Simulation summary

formula & space group & case & functional & remark & result & experiment \\
\hline
hafnium zirconium tantalum selenide (HfZrTa$_2$Se$_8$) & Cm, no. 8 & W$_{Ta}$ defect (site 2 of 2), site fraction 1/4 & r²SCAN+rVV10 & - & density of states within about 0.4 eV of the Fermi level 0.339 states/eV per atom & - \\
cadmium magnesium zinc telluride (Cd$_2$Mg$_5$ZnTe$_8$) & Amm2, no. 38 & - & optB88-vdW & doubtful: it includes the strain energy of another functional's geometry & energy of mixing from CdZn3Te4 and CdMg3Te4 in the Pmm2 structure 3.816 meV/atom & - \\
copper bismuth oxide (Cu$_3$BiO$_4$) & Pm$\bar{3}$n, no. 223 & - & r²SCAN+SOC & - & density of states within about 0.4 eV of the Fermi level 0.413 states/eV per atom & - \\
cesium gold phosphide (Cs$_5$AuP$_2$) & R$\bar{3}$m, no. 166 & - & PET-OMAD-S (machine-learned potential) & - & elastic constant C44 4.69 GPa; highest zone-centre vibration of the computed cell 305.1 cm⁻¹; Poisson's ratio (Hill average) 0.325; longitudinal speed of sound in a polycrystal 2.315 km/s; transverse speed of sound in a polycrystal 1.179 km/s; elastic Debye temperature 119.3 K & - \\
zirconium trisulfide (ZrS$_3$) & P2$_1$/m, no. 11 & Ag$_{Zr}$ defect, 25% Ag-doped & TASK & doubtful: the moment doesn't fit the electron count, so bands are partly filled on this k-mesh & theoretical widest gap near the Fermi level 1.078 eV; theoretical gap between filled and empty levels 0.000 eV & undoped ZrS3 (P21/m): optical gap = 2.0 eV (rounded literature value) \\
yttrium indium carbide (Y$_6$In$_2$C) & Fm$\bar{3}$m, no. 225 & (111)-oriented surface, t$_{film}$ = 11.2 Å & DFT-PBEsol & - & density of states within about 0.2 eV of the Fermi level 0.791 states/eV per atom & - \\
La4Zn3Ga & R-3m & (11-20) surface, 13.1 Å film & r²SCAN+SOC & doubtful: it includes the strain energy of another functional's geometry & surface energy 0.84 J/m² & - \\
BaZn$_3$Al$_4$ intermetallic & P4/mmm, no. 123 & Pb$_{Al}$ defect, site fraction 1/16 & DFT-PBEsol & - & substitution energy 0.38 eV & - \\
LaRhPdGa$_2$ intermetallic & P4/nmm, no. 129 & Pd$_{Rh}^{0}$ defect, 30-atom supercell, elemental reference states & rev-vdW-DF2 & doubtful: it includes the strain energy of another functional's geometry & formation energy 0.08 eV & - \\
titanium tantalum carbide (Ti$_3$TaC) & C2/m, no. 12 & F$_{C}$ defect, site fraction 1/6 & SOGGA11 & - & density of states within about 0.4 eV of the Fermi level 1.110 states/eV per atom & - \\
Ca2MgPd4Sb3 & P-4m2 & Sr substituting for Ca, 1 in 8 & DFT-PBEsol & - & substitution energy -0.17 eV & - \\
Sr2Ni3 & Immm & - & BLYP & - & formation energy -0.15 eV per atom & - \\
tantalum silicide (Ta$_3$Si$_2$) & P4/mbm, no. 127 & Ni$_{Si}$ defect, site fraction 1/12 & r²SCAN+rVV10 & - & density of states within about 0.4 eV of the Fermi level 0.401 states/eV per atom & - \\
Mg$_3$Y$_3$Ir$_2$Zn intermetallic & P31m, no. 157 & - & DFT-PBEsol & - & density of states within about 0.4 eV of the Fermi level 0.641 states/eV per atom & - \\
niobium tin gold carbide (Nb$_8$SnAu$_3$C$_4$) & Imm2, no. 44 & - & DFT-r2SCAN & - & volume 15.2 Å³ per atom & - \\
Sc3IrRh2Sn3 & P-62m & (10-10) surface, 19.2 Å film & DFT-r2SCAN & - & mean distance to the nearest neighbour 2.735 Å; distance between the film's outermost nuclei 17.41 Å; shortest distance between two atoms 2.653 Å & - \\